Simulation summary

We ran GFN1-xTB (tight binding) on GaAl2P3 [P3m1] and found that its cell volume per atom is 21.8 Å^3/atom.

When Al4 C4 Si1 [P63mc] (biaxial ε∥ = +1.5%, (0001) plane) is calculated with r²SCAN (remark: without LO-TO splitting), the highest optical phonon frequency at Γ is 919 cm^-1.

When VSi2 [Cmcm] is calculated with PBEsol (remark: without LO-TO splitting), the highest optical phonon frequency at Γ is 454 cm^-1.

When NaGeNO [Pmmn] is calculated with HSE06, the CBM effective mass is 0.26 m_e.

When the zirconium germanide ZrGe [Cmcm] (biaxial ε∥ = -3%, (001) plane) is calculated with SCAN, the cell volume per atom is 18.0 Å^3/atom.

When Ag2 Cu1 Sb1 Se4 [I-42m] is calculated with r2SCAN+D4, the average DOS within approximately ±0.4 eV of the Fermi level is 0.275 states/eV per atom.

When the copper zirconium nitride CuZr3N [Pmmm] is calculated with HSE06, the lowest optical-branch frequency at the BZ center (negative for an imaginary mode) is 74.59 cm^-1.

We ran r²SCAN on hexagonal diamond Si (biaxial ε∥ = -0.75%, (0001) plane) (remark: without LO-TO splitting) and found that its highest optical phonon frequency at Γ is 521 cm^-1. Measurements on unstrained Si (4-layer polytype, P63/mmc) find a highest zone-centre phonon of 516 cm⁻¹ (powder, Raman at room temperature).

We ran LDA on TiAu2 [I4/mmm] and found that its E_f is -0.50 eV per atom.

When chalcopyrite AgAlSe2 (-2% [100] uniaxial strain) is calculated with r²SCAN, the cell volume per atom is 24.5 Å^3/atom. Experimentally, unstrained AgAlSe2 (I-42d) has a volume of 23.83 Å³/atom (diffraction).

We ran vdW-DF-C09 on Ba4Ag intermetallic [Pm-3m] and found that its E_f is 0.13 eV per atom.

We ran CAM-B3LYP on SnO2 [Pbca] (+0.5% biaxial strain in the (001) plane) (remark: doubtful: this method may have relaxed the cell to another structure than the given one) and found that its theoretical lowest direct bandgap is 5.426 eV. Measurements on unstrained SnO2 (P42/mnm) find a band gap of 3.6 eV (300 K, optical).

We ran PBEsol on PrPt5 [Cmmm] and found that its magnetic moment is 0.32 μB/atom.

We ran HSE06 on BaLaIn2 intermetallic [P4/mmm] and found that its E_f is -0.54 eV per atom.

When the manganese silver gold sulfide MnAg2AuS4 [I-42m] (biaxial ε∥ = -0.5%, (001) plane) is calculated with PBEsol, the average DOS within approximately ±0.2 eV of the Fermi level is 0.398 states/eV per atom, the DOS spin polarization near EF is 64.68 %, the largest local magnetic moment (spin contribution) is 1.962 Bohr magnetons, the strain energy is 0.147 meV atom⁻¹ and the ⟨σ∥⟩ (tension positive) is -0.198 GPa.

We ran r²SCAN on LuInO3 [P21/m] (on the lattice of LuYO3) (remark: without LO-TO splitting) and found that its highest optical phonon frequency at Γ is 591 cm^-1.